Calculated properties

We ran DFT-HSE06 on MgZr2Rh intermetallic (space group P4mm) (+1% [110] uniaxial strain) (remark: without LO-TO splitting) and found that its maximum zone-center phonon frequency (no LO-TO splitting) is 285 cm^-1. When the tantalum cobalt silicide Ta4CoSi (space group I422) is calculated with MACE-MPA-0 (machine-learned potential), the volume per atom is 15.8 A^3/atom. We ran r²SCAN+SOC on NbCo2Zn (space group Fm-3m) (-1.2% biaxial strain in the (001) plane) and found that its calculated E_gap is 0.00 eV. Experiment gives AuCu (P4/mmm) a volume of 14.39 Å³/atom (diffraction). We ran DFT-r2SCAN on AuCu intermetallic (space group R-3m) and found that its volume per atom is 14.8 A^3/atom. When CsAg3Br4 (space group Pm-3m) is calculated with DFT (LDA), the v_t (polycrystal) is 1.312 km s⁻¹ and the Debye temperature derived from elastic moduli is 146.2 K. When the tin silver antimonide SnAgSb (space group P4/nmm) is calculated with r²SCAN+rVV10, the average DOS within approximately ±0.2 eV of the Fermi level is 0.314 states/eV per atom. As measured, GaAsO4 (P3121) has a formation enthalpy of -240.6 kcal/mol, or -1.739 eV/atom (298 K). When GaAsO4 (space group Cmmm) is calculated with DFT-PBEsol, the E_f is -1.57 eV/atom. We ran DFT-PBEsol on MnCo2Sn3 intermetallic (space group Cmmm) ((100) biaxial strain, ε = +1%) and found that its volume per atom is 17.2 A^3/atom. When the yttrium hafnium phosphide Y2HfP3 (space group P-3m1) is calculated with PET-OMAD-S (machine-learned potential), the elastic stiffness coefficient c44 is 95.46 GPa, the Poisson's ratio (Voigt–Reuss–Hill average) is 0.232, the aggregate compressional wave velocity V_P is 5.628 km s⁻¹, the v_t (polycrystal) is 3.326 km s⁻¹ and the Debye temperature derived from elastic moduli is 403.0 K. We ran SevenNet-l3i5 (machine-learned potential) on MgLaPd2Ge2 (space group P-3m1) and found that its E_f is -0.78 eV/atom. As measured, ZnTe (P63mc) has a band gap of 2.3 eV (nanostructure, micro-photoluminescence of single nanowires at room temperature). We ran evGW0@r²SCAN on wurtzite ZnTe (space group P63mc) (+1.12% shear strain between [0001] and [1-100]) and found that its calculated E_gap is 2.60 eV. We ran DFT-r2SCAN on CuIn4P4Se (space group R3m) and found that its E_f is -0.31 eV/atom.